Compound  Space group  System  Theory  Result  experiment
HgTe3  #5  -  r2SCAN  modulus of rigidity 11 GPa; elastic modulus 27 GPa  -
LiTl2CrF6  Fm-3m  (331) surface  r2SCAN  surface formation energy 0.3 J m-2  -
fluorite-type CuAl2  Fm-3m  (111) surface  r2SCAN  surface formation energy 1.4 J m-2  -
In2Ga3O7  R-3m  -  r2SCAN  volumetric mass density 6.19 g/cc; formation energy with respect to competing phases 107 meV/atom; cohesive energy E_c 4.61 eV atom⁻¹; DOS(E_F) 0.07 per eV per atom  -
Lu4HfGe2O12  #2  -  HSE06  volume 12 Å3/atom  -
LuAuSi  #216  carriers: holes  PBEsol, with the gap widened to HSE06's  high-frequency dielectric constant with the band gap corrected to the HSE06 value 19.5; static dielectric constant with the band gap corrected to the HSE06 value 20.4  -
C15 LaRh2  Fd-3m  -  linear response in r2SCAN  electron-phonon coupling strength 0.31  -
Sm2Gd2Cu2TiO10  #14  -  HSE06, on the structure from r2SCAN+U  high-frequency dielectric constant 4.75  -
TiCu3Si2  #129  -  r2SCAN  bulk modulus B_0 145 GPa  -
PtAg2H2  #63  spin-orbit: if heavy  Ziman's formula (on r2SCAN's electron-phonon coupling, with PBEsol's spin-orbit correction)  (1/ρ)(dρ/dT) of the phonon-limited resistivity at room temperature in r2SCAN with any SOC correction 0.386 % per K  -
TaW6  R-3m  (11-20) surface  r2SCAN+D4  E_vac − E_F 4.8 eV  -
ZnGa2GeO6  #146  -  r2SCAN  bulk modulus B_0 226 GPa  -
LiRhTiO4  #74  -  TASK  calculated band gap 1.6 eV  -
indium antimonate  #65  -  r2SCAN+rVV10  ΔE_f -1.8 eV atom⁻¹  -
GaAlSiO4  Pna21  -  r2SCAN  volumetric mass density 3.11 g/cc; cohesive energy E_c 5.82 eV atom⁻¹  -
TlIn5P6  #157  -  r2SCAN+rVV10  volume 26 Å3/atom  -
gallium(I) chloride  #225  -  HSE06 with spin-orbit coupling where it matters, at 300 K  hole density-of-states effective mass (HSE06) 0.89 m0  -
pyrochlore yttrium digermanate  #227  temperature: 300  Boltzmann equation in r2SCAN  Tr(κ_L)/3 at room temperature from DFT (r2SCAN) and the Boltzmann transport equation 7.64 W/mK; lowest directional κ_L at room temperature (r2SCAN, phonon BTE) 7.64 W/mK; κ_ph anisotropy ratio (max/min, 300 K, r2SCAN-BTE) 1.00; mean relative spectral width of the phonon modes at room temperature from Boltzmann transport theory at the r²SCAN level 2.31 %; wave-like tunneling fraction of the lattice thermal conductivity at room temperature from the Boltzmann transport equation with r2SCAN 7.69 %  -
KNa4(CN2)2(N3)  C2/m  -  r2SCAN  magnetization M 0.0 μB per atom  -
Mg2SnGeSb4  #82  -  HSE06  calculated band gap 0.9 eV  -
InF3  R-3c  -  r2SCAN+rVV10  volumetric mass density 5.11 g/cc; cohesive energy E_c 4.13 eV atom⁻¹  density 4.39 g/cm³ (hexagonal, 298 K), cohesive energy 4.31 eV per atom (heats of formation)
Zr4N3Cl2  P-3m1  -  r2SCAN+D4  volume 15 Å3/atom  -
MgSn2O3  #62  -  r2SCAN  volumetric mass density 5.47 g/cc; formation energy with respect to competing phases 98 meV/atom; cohesive energy E_c 4.60 eV atom⁻¹  -
Cu2HgSiTe4  #121  -  HSE06+D3  ΔE_f -0.2 eV atom⁻¹  -
CoGaSn  F-43m  -  G0W0@r2SCAN  hot-electron lifetime at 2 eV (G0W0) 6.8 fs; inelastic mean free path (IMFP) of 2 eV electrons from G₀W₀ 5.6 nm; inelastic mean free path (IMFP) of 5 eV electrons from G₀W₀ 3.1 nm; G0W0 hole lifetime at 2 eV 2.1 fs; hole λ_inel (2 eV, G₀W₀) 0.8 nm  -
(001)-oriented Cu2HgSiSe4 surface  #121  -  r2SCAN  surface formation energy 0.3 J m-2  -
AuAsTe  #15  -  r2SCAN+rVV10  modulus of rigidity 23 GPa; elastic modulus 58 GPa  -
Mg2HgSe3  Cc  (101) surface  r2SCAN+rVV10  surface formation energy 0.5 J m-2  -
LaHfZr4GeNbO16  P21  temperature: 300  Boltzmann equation in PET-MAD, on a structure that the potential relaxed and DFT didn't  average lattice thermal conductivity at room temperature from the Boltzmann transport equation with a machine-learned potential 1.56 W/mK; lattice thermal conductivity (LTC) along the highest-LTC direction, MLFF-based BTE, 300 K 1.80 W/mK; lowest directional lattice thermal conductivity at room temperature from the Boltzmann transport equation with a machine-learning interatomic potential 1.38 W/mK; κ_ph anisotropy ratio (max/min, 300 K, MLFF + BTE) 1.31; orientation-averaged phonon thermal conductivity at room temperature excluding phonon-isotope scattering (BTE with MLIP force constants) 1.56 W/mK; average phonon broadening relative to mode frequency at room temperature from the BTE with a machine-learning force field 3.14 %  -
calcite-type scandium orthoborate  -  temperature: 300  Boltzmann equation in r2SCAN  Tr(κ_L)/3 at room temperature from DFT (r2SCAN) and the Boltzmann transport equation 17.94 W/mK; smallest principal value of the lattice thermal conductivity tensor at room temperature calculated with the r²SCAN functional 17.2 W/mK; κ_ph anisotropy ratio (max/min, 300 K, r2SCAN-BTE) 1.07; mean relative spectral width of the phonon modes at room temperature from Boltzmann transport theory at the r²SCAN level 1.09 %; wave-like tunneling fraction of the lattice thermal conductivity at room temperature from the Boltzmann transport equation with r2SCAN 2.30 %  thermal conductivity 23 W/(m K) (along c, 300 K, absolute steady-state longitudinal heat flow)
KZnGaAl2P4  #156  temperature: 300  Boltzmann equation in PET-MAD, on a structure that the potential relaxed and DFT didn't  proportion of lattice thermal conductivity due to interband phonon tunnelling at room temperature (Boltzmann transport, machine-learned interatomic potential) 0.79 %; τ_4ph⁻¹/τ_tot⁻¹ for heat-carrying phonons at room temperature (machine-learned potential, Boltzmann equation) 10.8 %; phonon MFP at 50% of cumulative κ_L at room temperature from the Boltzmann transport equation with an MLIP 34.0 nm; lattice thermal conductivity κ_a at room temperature (Boltzmann transport, ML potential) 18.00 W/mK; MLIP-based phonon thermal conductivity in the b direction at room temperature from Boltzmann transport theory 18.00 W/mK; c-axis κ_lat at room temperature from Boltzmann transport with a machine-learned force field 2.15 W/mK  -
ZnBe4Te5  I-4  temperature: 300  r2SCAN+rVV10  lattice thermal conductivity along the most conductive direction at room temperature (BTE, r2SCAN) 23.25 W/mK; mean κ_lat at room temperature with no phonon–isotope scattering (r2SCAN phonon BTE) 26.32 W/mK; four-phonon (4ph) share of scattering among the phonons responsible for heat transport at room temperature from the Peierls–Boltzmann equation in r2SCAN 6.9 %; thermal-conductivity-weighted median phonon mean free path at room temperature from r2SCAN BTE calculations 208.4 nm; a-axis lattice thermal conductivity at room temperature (r2SCAN, phonon BTE) 23.25 W/mK; κ_lat,b (300 K, BTE, r2SCAN) 23.25 W/mK  -